DFT results

According to DFT (PBE), orthorhombic ordered In0.75Al0.25As [#25] has a calculated density of 4.983 g/cm3, a mean nearest-neighbor separation of 2.581 Å, an a-axis lattice constant of 4.287 Å, a unit-cell parameter b of 8.596 Å, a c of 6.069 Å and an average distance from the As site to its 4 nearest neighbors of 2.630 Å.
According to rSCAN, rhombohedral Nb2CO [#166] has a density of states within about 0.2 eV of the Fermi energy of 0.264 states/eV per atom and a ⟨vF⟩ of 7.991 10⁵ m/s.
At the PET-OMAD-S (machine-learned potential) level, hexagonal diamond Si shows a cell volume per atom of 20 Å3/atom. In the lab, Si (Fd-3m) shows a volume of 20.02 Å³/atom (diffraction).
At the rev-vdW-DF2 level, tetragonal Mn2AsCl [#99] ((001) plane strained biaxially by -1.2%) shows a cell volume per atom of 20 Å3/atom.
At the PET-OMat-S (machine-learned potential) level, ThCu2 [P6/mmm] shows a lowest q = 0 optical phonon frequency ν_opt (minus sign if imaginary) of 118.7 1/cm.
According to PET-OMat-S (machine-learned potential), rhombohedral MoVTaC2 [#160] ([1-100] axis strained uniaxially by +3%) has a cell volume per atom of 12 Å3/atom.
At the r²SCAN+rVV10 level, NaCl-type ZnSe (remark: doubtful: it includes the strain energy of another functional's geometry) shows a heat of formation of -0.5 eV per atom. Experiment gives ZnSe (F-43m) a formation enthalpy of -39.9 kcal/mol.
At the DFT (PBEsol) level, monoclinic Ga2In4P3As3 [#8] (under biaxial strain of -1.5% in the (001) plane, other dimensions fixed) shows a mh* (harmonic average over directions) of 0.079 m_0, a strain energy of 6.306 meV atom⁻¹ and an average in-plane normal stress (+ tensile, − compressive) of -2.571 GPa.
At the DFT (PBEsol) level, tetragonal NbBiO4 [#115] shows a computed direct band gap of 0.837 eV. Experimentally, NbBiO4 (P-1) has an optical gap of 3.36 eV (at an unstated temperature, by diffuse reflectance, on a polycrystal).
According to GW (G₀W₀@PBE), tetragonal SnTiBa2O6 [#123] has a computed band gap Eg of 2.9 eV.
At the MACE-MPA-0 (machine-learned potential) level, monoclinic AlSc5N6 [#12] ([100] axis strained uniaxially by -1%) shows a strain energy of 1.258 meV atom⁻¹ and a tension-positive uniaxial stress of -3.692 GPa.
At the DFT (PBEsol) level, tetragonal ZrAl2PbO6 [#121] shows a computed band gap Eg of 1.9 eV.
At the MACE-MPA-0 (machine-learned potential) level, trigonal SrCs2SiO4 [#164] shows a lowest q = 0 optical phonon frequency ν_opt (minus sign if imaginary) of -336.9 1/cm.
At the PBE+U level, tetragonal Co2NiLa4O10 [#139] shows a net magnetization of 0.1 μB/atom.
At the WC level, monoclinic RuLaBa2O6 [#12] (P = 5 GPa) shows a largest atomic spin magnetic moment of 1.510 Bohr magnetons. In the lab, RuLaBa2O6 (C2/m) at ambient pressure shows an ordered moment of 1.96 μB (for Ru, give or take 0.1, by neutron diffraction).
According to DFT (PBEsol), PbAl2S4 [Cccm] (+2% biaxial strain in the (001) plane, other dimensions held) has a mh* (harmonic average over directions) of 0.879 m_0, a strain energy of 5.927 meV atom⁻¹ and an average in-plane normal stress (+ tensile, − compressive) of 2.115 GPa.